DFT results

At the r²SCAN level, zincblende AlN (-2% uniaxial strain along [110]) shows a static ε_r of 7.9. When AlN (F-43m) is measured, the static permittivity is 8.07 (film, from the ellipsometric dielectric function).

According to PBEsol, Zn3SeTe2 (space group Imm2) (remark: doubtful) has a static ε_r of 11.3.

According to r²SCAN, LuLaNSeF (space group C2/m) has a static ε_r of 13.4.

According to N12, MgCaRb2As2 (space group P-4m2) (remark: doubtful) has a static ε_r of 12.4.

At the r²SCAN level, CsRbK2Au2Sb2 (space group Pm) shows a static ε_r of 12.0.

According to r²SCAN, Li2ClI (space group I-42d) (+3% biaxial strain in the (001) plane, other dimensions held) has a static ε_r of 5.4.

At the r²SCAN+D3(BJ) level, Al2MgSe4 (space group I-42m) (+3% biaxial strain in the (001) plane) shows a static ε_r of 7.6.

At the PBEsol level, AuCaF5 (space group P-1) (+0.5% biaxial strain in the (001) plane) shows a static ε_r of 5.8.